Computed values

DFT-LDA predicts that Na<sub>2</sub>RbSbO<sub>4</sub> (space group I-42m) has a lowest optical phonon at the zone centre (negative if imaginary) of 111.3 cm⁻¹, a mean electronic relative permittivity of 3.003, a long-wavelength refractive index (mean over directions) of 1.733 and a birefringence (extraordinary less ordinary index) of 0.022.
r2SCAN meta-GGA predicts that Ca2Ni3 (space group P-3m1) has a formation energy of -0.09 eV/atom.
DFT-LDA predicts that Mg2GeO4 (space group Fd-3m) (+2% biaxial strain in the (001) plane) has a volume of 10.0 Å³/atom. Measurements on unstrained Mg2GeO4 (Fd-3m) find a volume of 10.01 Å³/atom (diffraction).
rVV10 predicts that Zr<sub>3</sub>S<sub>4</sub>Se<sub>2</sub> (space group P3m1) has a formation energy of -1.57 eV/atom.
DFT (PBEsol) gives Pt<sub>2</sub>YMg (space group Fm-3m) a density of states within about 0.2 eV of the Fermi level of 0.482 states/eV per atom, a mean Fermi velocity of 7.608 10⁵ m/s, a shear modulus (Hill average) of 23.20 GPa, a Young's modulus (Hill average) of 65.43 GPa, an elastic constant C11 of 137.3 GPa and an elastic constant C12 of 113.2 GPa.
SevenNet-l3i5 (machine-learned potential) gives CaKRbH<sub>4</sub> (space group I4mm) (remark: without LO-TO splitting) a highest zone-center phonon frequency of 1017 cm-1.
r2SCAN meta-GGA predicts that Zn4Si3GeN8 (space group P1) (at 6 GPa) has a static dielectric constant of 9.1.
DFT (PBEsol) gives NiLiHf (space group I4mm) a volume of 14.8 Å³/atom.
PET-MAD-S 1.6 (machine-learned potential) gives PbWF6 (space group Fm-3m) (on the lattice of CaWF6) a lowest optical phonon at the zone centre (negative if imaginary) of -113.4 cm⁻¹.
DFT-LDA predicts that TlYGeCl<sub>6</sub> (space group P312) has an elastic constant C13 of 16.93 GPa, an elastic constant C33 of 21.98 GPa, an elastic constant C44 of 8.24 GPa, a Poisson's ratio (Hill average) of 0.385, a longitudinal speed of sound in a polycrystal of 2.878 km/s and a transverse speed of sound in a polycrystal of 1.242 km/s.
PBEsol+D3(BJ)-ATM gives CdBeO<sub>2</sub> (space group Pmn2<sub>1</sub>) a static dielectric constant of 12.3.
evGW0@r²SCAN predicts that chalcopyrite silver gallium diselenide (+2.4% uniaxial strain along [110], other dimensions held) has a calculated band gap of 1.32 eV. Experiment gives unstrained AgGaSe2 (I-42d) a band gap of 1.7 eV (optical absorption edge).
HSE06 hybrid DFT predicts that PtTiSi (space group P-62m) (remark: doubtful: it includes the strain energy of another functional's geometry) has a formation energy of -1.09 eV/atom.
HSE06 hybrid DFT gives KAlGe (space group P-6m2) a calculated smallest direct gap of 1.100 eV.
DFT (PBEsol) predicts that ordered YCuGe<sub>0.5</sub>Sn<sub>0.5</sub> (space group P3m1) (remark: without LO-TO splitting) has a highest zone-center phonon frequency of 214 cm-1.
DFT (PBEsol) predicts that YRu2Cu2C (space group P4/mmm) (on the lattice of YRu2Zn2C) has a calculated band gap of 0.00 eV.
DFT (PBEsol) predicts that AlTlZnS<sub>4</sub> (space group I-4) (remark: doubtful) has a mean electronic relative permittivity of 7.374, a mean lattice thermal conductivity at 300 K of 6.338 W/(m K), a lattice thermal conductivity across the c axis at 300 K of 6.396 W/(m K), a lattice thermal conductivity along the c axis at 300 K of 6.222 W/(m K), a mean lattice thermal conductivity at 300 K with a single isotope of each element of 6.462 W/(m K) and a long-wavelength refractive index (mean over directions) of 2.716.
rSCAN gives Al<sub>2</sub>GaAs<sub>3</sub> (space group Immm) (remark: doubtful: it includes the strain energy of another functional's geometry) a formation energy of -0.19 eV/atom.
HSEsol gives ordered SnPtS<sub>3.5</sub>Te<sub>0.5</sub> (space group Cm) a calculated smallest direct gap of 1.447 eV.
HSE06 hybrid DFT predicts that W<sub>2</sub>Si (space group P-3m1) has a calculated band gap of 0.00 eV.
PET-OMat-S (machine-learned potential) gives Ca2N2F (space group C2/c) (+2% biaxial strain in the (001) plane, other dimensions held) an energy relative to the unstrained cell of 5.040 meV/atom and a mean in-plane stress, positive in tension of 2.569 GPa.
PET-OMat-S+D3(BJ) (machine-learned potential) gives Ga<sub>4</sub>Al<sub>2</sub>InP<sub>4</sub>Sb<sub>3</sub> (space group Cm) a bulk modulus of 63 GPa.
DFT (PBEsol) gives Ti3C2N (space group I4/mmm) a volume of 9.7 Å³/atom.
DFT (PBEsol) predicts that YCdRbF<sub>6</sub> (space group P312) has a volume of 19.9 Å³/atom.
DFT-LDA predicts that Na<sub>2</sub>SiS<sub>3</sub> (space group Cmc2<sub>1</sub>) has a volume of 22.6 Å³/atom.
SevenNet-l3i5 (machine-learned potential) predicts that Li<sub>2</sub>RbF<sub>3</sub> (space group Immm) has a lowest optical phonon at the zone centre (negative if imaginary) of 85.47 cm⁻¹.
HSE06 hybrid DFT gives Sn<sub>2</sub>Au<sub>2</sub>InCu (space group R3m) a formation energy of -0.11 eV/atom.
OFR2 gives VW<sub>2</sub>Nb<sub>2</sub>C<sub>5</sub> (space group P3m1) a volume of 10.6 Å³/atom.
PBEsol+D3(BJ) predicts that NaAsTe<sub>2</sub> (space group R3m) has a hole mass (harmonic mean over directions) of 0.480 m_e.
PET-MAD-S 1.6 (machine-learned potential) gives IrRu<sub>4</sub>Ti<sub>3</sub> (space group R-3m) a formation energy of -0.56 eV/atom.
HSE06 hybrid DFT predicts that ordered Cd<sub>0.5</sub>Hg<sub>0.25</sub>Zn<sub>0.25</sub>S (space group Cm) has a volume of 24.1 Å³/atom.
PET-MAD-S 1.6 (machine-learned potential) gives ordered Ge<sub>0.75</sub>Si<sub>0.25</sub> (space group P-6m2) a formation energy of 0.01 eV/atom.